{"compound": "ZnBi2O6", "space_group": "P42/mnm, no. 136", "system": "ε_biax = +3% in the (001) plane", "experiment": "unstrained ZnBi2O6 (trirutile, P42/mnm): band gap = 1.53 eV", "method": "HSE06", "remark": "doubtful: the step to a band edge, which was taken from another method's bands, may not hold here", "calculated band gap Eg [eV]": 0.00}
{"compound": "BaMg2Sb2", "space_group": "P-3m1", "method": "rev-vdW-DF2", "bulk elastic modulus [GPa]": 36}
{"compound": "YInB2N4", "space_group": "P2/m, no. 10", "method": "PET-MAD-S 1.6 (machine-learned potential)", "softest optical mode frequency at q = 0 (negative if unstable) [1/cm]": 86.49}
{"compound": "HfZrSe4", "system": "nanosheet", "method": "GLLB-SC", "remark": "doubtful", "conduction-band effective mass [m_e]": 0.33}
{"compound": "cubic BaCl2", "space_group": "Fm-3m", "system": "+1% uniaxial strain along [001]", "method": "MACE-MPA-0 (machine-learned potential)", "strain energy [meV/atom]": 0.413, "applied uniaxial stress (σ > 0 for tension) [GPa]": 0.387}
{"compound": "HfTi3Si4", "space_group": "Pm, no. 6", "system": "-4.5% biaxial strain parallel to (001), zero out-of-plane strain", "method": "PBE", "near-Fermi-level density of states (DOS, window half-width ≈ 0.2 eV) [states/eV per atom]": 0.285, "strain energy [meV/atom]": 78.41, "mean biaxial stress (tension positive) [GPa]": -19.86}
{"compound": "SnPbSi2Ge4", "space_group": "I-4", "system": "-1% biaxial strain in the (001) plane", "method": "PET-OMat-S (machine-learned potential)", "cell volume per atom [A^3/atom]": 25.9}
{"compound": "MnPtS2", "space_group": "C2/m, no. 12", "method": "LDA", "near-Fermi-level density of states (DOS, window half-width ≈ 0.4 eV) [states/eV per atom]": 0.302, "maximum site-projected spin moment [μ_B]": 4.231}
{"compound": "Cu2MgSiO4", "space_group": "P-3m1", "system": "at 3 GPa", "method": "LDA", "remark": "doubtful", "near-Fermi-level density of states (DOS, window half-width ≈ 0.2 eV) [states/eV per atom]": 0.288}
{"compound": "InGaAlP3", "space_group": "P3m1, no. 156", "method": "GW (G0W0 from PBE)", "calculated direct gap Eg,dir [eV]": 1.633}
{"compound": "Al5InAs3P3", "space_group": "P1", "system": "+1.2% uniaxial strain along [100]", "method": "PBEsol", "unit cell dimension a [Å]": 6.980, "b [Å]": 6.883, "cell parameter along the c axis [Å]": 6.914, "calculated density [g/cc]": 3.487, "average nearest-neighbour interatomic distance [Å]": 2.408, "distance from indium to the closest atom in its first coordination shell [Å]": 2.532}
{"compound": "TiVO4", "space_group": "I-4m2, no. 119", "system": "uniaxial strain ε = -0.5% along [001]", "method": "PBE", "net magnetic moment μ [μB per atom]": 0.17}
{"compound": "Ga2AlBP4", "space_group": "Pm, no. 6", "method": "GFN1-xTB (tight binding)", "cell volume per atom [A^3/atom]": 19.5}
{"compound": "ZrW2HfSi4", "space_group": "Pmm2, no. 25", "system": "P = 4 GPa", "method": "r2SCAN", "calculated band gap Eg [eV]": 0.00}
{"compound": "LuScSi2S7", "space_group": "C2, no. 5", "system": "P = 8 GPa", "method": "r2SCANh", "calculated band gap Eg [eV]": 2.59}
{"compound": "SnPbO2", "space_group": "P4mm, no. 99", "system": "ε_biax = -1.5% in the (001) plane", "method": "r2SCAN+rVV10", "remark": "without LO-TO splitting", "maximum zone-center phonon frequency (no LO-TO splitting) [1/cm]": 484}
{"compound": "Pd4GeSn", "space_group": "P-6m2, no. 187", "method": "LDA", "near-Fermi-level density of states (DOS, window half-width ≈ 0.2 eV) [states/eV per atom]": 0.480}
{"compound": "Ga4AlIn3As8", "space_group": "R3m", "method": "MACE-MPA-0 (machine-learned potential)", "bulk elastic modulus [GPa]": 57}
{"compound": "ZrWO5", "space_group": "Pm, no. 6", "system": "ε_biax = +1% in the (001) plane", "method": "r2SCAN", "cell volume per atom [A^3/atom]": 13.9}
{"compound": "Ag2CoSnO4", "space_group": "C2/m", "system": "spins alternating (001) planes", "method": "PBE", "calculated density [g/cc]": 6.827, "average nearest-neighbour interatomic distance [Å]": 2.099}
{"compound": "MgCdIn4O8", "space_group": "F-43m", "system": "-1% uniaxial strain along [110]", "method": "PBEsol", "strain energy [meV/atom]": 0.676, "applied uniaxial stress (σ > 0 for tension) [GPa]": -1.442}
{"compound": "TlCaLaMoO6", "space_group": "F-43m", "method": "AM05", "calculated direct gap Eg,dir [eV]": 1.905}
{"compound": "barium antimonate (BaSb2O6)", "space_group": "P-31m, no. 162", "system": "ε_biax = +2.4% in the (0001) plane", "method": "PBE", "remark": "without LO-TO splitting", "maximum zone-center phonon frequency (no LO-TO splitting) [1/cm]": 605}
{"compound": "InScO3", "space_group": "P3m1, no. 156", "method": "SevenNet-l3i5 (machine-learned potential)", "c44 [GPa]": 59.04, "ν (Hill average)": 0.392, "longitudinal wave speed cL in a polycrystal [km s⁻¹]": 5.299, "vt (polycrystal) [km s⁻¹]": 2.235, "Debye temperature from elastic constants [K]": 326.5}
{"compound": "NaP2BiSe6", "space_group": "P21, no. 4", "system": "ε_biax = -0.5% in the (001) plane", "method": "revPBE+D3(BJ)", "conduction-band effective mass [m_e]": 1.21}
{"compound": "TiMo", "space_group": "Pm-3m, no. 221", "method": "r2SCAN", "enthalpy of formation [eV/atom]": -0.01}
{"compound": "MgSnAl4O8", "space_group": "F-43m, no. 216", "method": "SevenNet-l3i5 (machine-learned potential)", "remark": "without LO-TO splitting", "maximum zone-center phonon frequency (no LO-TO splitting) [1/cm]": 696}
{"compound": "gamma-titanium aluminide", "experiment": "TiAl (γ, P4/mmm): bulk modulus = 110 GPa (298 K)", "method": "r2SCAN", "bulk elastic modulus [GPa]": 122}
{"compound": "BiSi3", "space_group": "Im-3m, no. 229", "system": "ε_biax = -1% in the (001) plane", "method": "r2SCAN", "remark": "doubtful", "Fermi velocity averaged over the Fermi surface [10⁵ m/s]": 9.355}
{"compound": "HfTa2W2C5", "space_group": "Imm2, no. 44", "system": "uniaxial strain ε = +2.4% along [010]", "method": "r2SCAN", "longest center-to-vertex distance in the W coordination polyhedron [Å]": 2.284, "⟨ε⊥⟩ [%]": -0.425}
{"compound": "WMoSTe3", "space_group": "Pmc21, no. 26", "system": "ε_biax = +2% in the (001) plane", "method": "HSE06@PBE", "remark": "doubtful: the step to a band edge, which was taken from another method's bands, may not hold here", "calculated band gap Eg [eV]": 0.90}
{"compound": "costibite cobalt antimony sulfide", "system": "ε_biax = -3% in the (100) plane", "experiment": "unstrained CoSbS (Pmn21): volume = 17.15 Å³/atom (diffraction)", "method": "r2SCAN", "cell volume per atom [A^3/atom]": 16.3}